How well do first-principles methods describe PrRh2Si2 (I4/mmm)?

Resistivity at 300 K
- calculated, r2SCAN: 24.1 μΩ cm
- measured: 85 μΩ cm (ThCr2Si2-type body-centred tetragonal, single crystal, in the basal plane, 300 K, ac four-probe)

Band gap
- calculated, r2SCAN: 0.00 eV
- calculated, vdW-DF2: 0.00 eV
- calculated, PBEsol+U: 0.00 eV
- calculated, PBEsol: 0.00 eV
- calculated, HSE06: 0.00 eV
- calculated, PBEsol+U+SOC: 0.00 eV
- calculated, HSE12s: 0.00 eV
- measured: 0 eV (a metal, no gap)

Lattice constant c
- calculated, PBEsol: 10.02 Å
- measured: 10.138 Å (ThCr2Si2-type body-centred tetragonal, single crystal, powder x-ray diffraction)

Lattice constant a
- calculated, PBEsol: 4.049 Å
- measured: 4.079 Å (ThCr2Si2-type body-centred tetragonal, single crystal, powder x-ray diffraction)